NaNbO$_{3}$ (sodium niobate) [No. 62] by r²SCAN => bulk elastic modulus 129 GPa; vs lab value: NaNbO3 (Pbcm): bulk modulus 157.5 GPa (298 K)
AlMg [No. 123] by isotropic Eliashberg theory in r2SCAN => isotropic Eliashberg T$_{c}$ 0.6 K
Ti3MoRh [Cmcm] by r²SCAN => mean atomic volume 15.5 Å³ per atom
GaNb$_{5}$ [No. 65] by r²SCAN => net magnetization 0.00 μB per atom
LiAlTe2 [I-42d] by HSE06+D3 => calculated minimum direct band gap 2.94 eV, calculated band gap in the presence of spin-orbit coupling 2.69 eV, theoretical density 4.29 g/cm3, signed distance to the hull of all other phases (positive above) -49 meV atom⁻¹
Bi$_{4}$GeSe$_{4}$ [No. 164] by r2SCAN+D4 => mean atomic volume 29.2 Å³ per atom
Ge$_{3}$As$_{2}$P [No. 12] by r2SCAN+rVV10 => shear modulus G 26 GPa, modulus of elasticity in tension 62 GPa
CaSc2Te4 [P2/m] by r2SCAN+rVV10 => calculated minimum direct band gap 0.44 eV
LaCO [No. 12] by a learned potential, harmonic, on a structure that the potential relaxed and DFT didn't => lowest Γ-point optical phonon frequency from a machine-learned potential (negative if imaginary) 92 1/cm, ω$_{max}$(Γ) (MLIP, no LO-TO splitting) 1893 1/cm, phonon ω$_{min}$ over cell-doubling q (ML potential, < 0 if imaginary) 16 1/cm, MLIP minimum phonon frequency ω$_{min}$ (negative if imaginary, otherwise 0) 0 1/cm, phonon ω$_{max}$ (MLIP) 1895 1/cm, ⟨ω$_{ph}$⟩ (ML potential) 348 1/cm
CuBiP$_{2}$Se$_{6}$ [No. 163] by HSE => calculated energy gap 1.69 eV; vs lab value: band gap 1.2 eV (powder, 295 K, diffuse reflectance)
Ti$_{2}$In$_{2}$O$_{7}$ [No. 227], (211) face by r²SCAN => surface energy γ 0.83 J m-2
Mg$_{5}$SeS$_{4}$ [No. 139] by phonons at Γ and the response to a field (r2SCAN+rVV10) => ε$_{s}$ (AMSET input) 15.1, effective PO phonon energy ħω_PO 47 meV